First-principles data

| Compound | Symmetry | Case | Method | Remark | Result | lab value |
|---|---|---|---|---|---|---|
| YIn3N4 | Pmmm | Pb substituting for In (site 1 of 2), 16.7% Pb | GGA-PBEsol | - | lattice constant a 3.379 Å; lattice constant b 4.787 Å; lattice constant c 6.676 Å; mean distance from the doped site to its 6 nearest neighbours 2.430 Å; change in volume per atom 3.607 % | - |
| rock-salt InP | Fm-3m, no. 225 | neutral vacancy on the In sublattice (VIn), 32-atom supercell | PBE+D3(BJ) | doubtful | density of states within about 0.4 eV of the Fermi level 0.524 states/eV per atom | - |
| W4SeS7 | - | neutral vacancy on the S sublattice (VS) (site 1 of 3) in a sheet, 36-atom supercell | GGA-PBE | doubtful | electron affinity 4.22 eV | - |
| Ga2InAlSb4 | Pm, no. 6 | - | PET-MAD-S 1.6 (machine-learned potential) | - | formation energy -0.22 eV/atom | - |
| HfPbS3 | Pnma, no. 62 | - | GGA-PBE | - | volume 24.8 Å³/atom | volume = 23.40 Å³/atom (diffraction) |
| MoSeTe | Pnma, no. 62 | 2D sheet, 3-layer slab | HSE | - | theoretical band gap 1.48 eV | - |
| TaMoSe4 | P-6m2 | neutral Mo vacancy, 24-atom cell | rev-vdW-DF2 | - | density of states within about 0.4 eV of the Fermi level 0.717 states/eV per atom | - |
| NiSi2P3 | Imm2, no. 44 | (100) facet, 10.5 Å slab | PET-OMat-S (machine-learned potential) | - | surface energy 0.81 J/m2 | - |
| HfSiC2 | P3m1 | - | PW91 | - | hole mass (harmonic mean over directions) 0.942 m_e | - |
| CrB4 | Immm, no. 71 | (110) facet, 9.7 Å slab | DFT-LDA | doubtful | work function 5.46 eV | - |
| TiSi2 | Immm, no. 71 | (010) facet, 8.5 Å slab | RPBE | - | theoretical band gap 0.00 eV | bulk TiSi2 (ε): band gap = 0 eV (metallic, no gap) |
| Mo2NbS3Se3 | Cm, no. 8 | - | PBE+D3(BJ) | - | lattice constant a 12.16 Å; lattice constant b 3.276 Å; lattice constant c 9.818 Å; density 6.118 g/cm³; mean distance to the nearest neighbour 2.448 Å; β of the conventional cell 120.9 ° | - |
| GaAlNbScSb2 | Cm, no. 8 | - | r²SCAN | - | density of states within about 0.4 eV of the Fermi level 0.357 states/eV per atom | - |
| PbAl2CaSi | P3m1, no. 156 | (11-20) facet, 8.7 Å slab | GGA-PBE | - | surface energy 0.54 J/m2 | - |
| ZrHfS4 | C2/m, no. 12 | 2D sheet, 2-layer slab | HSE | - | theoretical band gap 1.85 eV | - |
| AlGaNAs | P3m1, no. 156 | (11-20) facet, 7.2 Å slab | GGA-PBE | - | electron affinity 4.53 eV | - |
| Hf3Zr2Se10 | P-3m1 | neutral Zr vacancy, 45-atom cell | PBE+D3(BJ) | - | mean outward shift of the defect site's first shell of neighbours -0.137 Å; largest shift of a host atom 0.142 Å | - |
| Al2NiTa | I-4m2, no. 119 | (100) facet, 5.6 Å slab | DFT-LDA | - | mean distance to the nearest neighbour 2.569 Å; distance between the film's outermost nuclei 3.989 Å; shortest distance between two atoms 2.503 Å | - |
| Sn2ZnCdO6 | R3, no. 146 | neutral vacancy on the Zn sublattice (VZn), 40-atom supercell | GGA-PBEsol | - | mean outward shift of the defect site's first shell of neighbours 0.113 Å; largest shift of a host atom 0.151 Å | - |
| GeSe2 | Fdd2 | Sb substituting for Ge (site 1 of 2), 1 in 12 | GGA-PBEsol | - | substitution energy 0.71 eV | - |
| Fe2Ni | I4/mmm | neutral Fe vacancy, under -0.5% of biaxial strain in the (001) plane, 27-atom cell | DFT-LDA | - | density of states within about 0.4 eV of the Fermi level 1.335 states/eV per atom; spin polarisation near the Fermi level 8.89 %; net spin moment of the cell 39.53 μB; largest spin moment on one atom 2.272 μB | - |
| stibnite (Sb2S3) | - | 2D sheet, 2-layer slab | HSE06@PBE | - | electron affinity 3.88 eV | - |
| Bi4Te3Se3 | R-3m, no. 166 | - | PET-MAD-S 1.6+D3(BJ) (machine-learned potential) | doubtful: the cell and its end members may not have kept one structure | energy of mixing from Bi2Te3 and Bi2Se3 in the R-3m structure 5.552 meV/atom | - |
| Y2La4O9 | P-1, no. 2 | neutral vacancy on the O sublattice (VO) (site 5 of 5), 30-atom supercell | GGA-PBEsol | - | theoretical widest gap near the Fermi level 2.700 eV; theoretical gap between filled and empty levels 0.643 eV | - |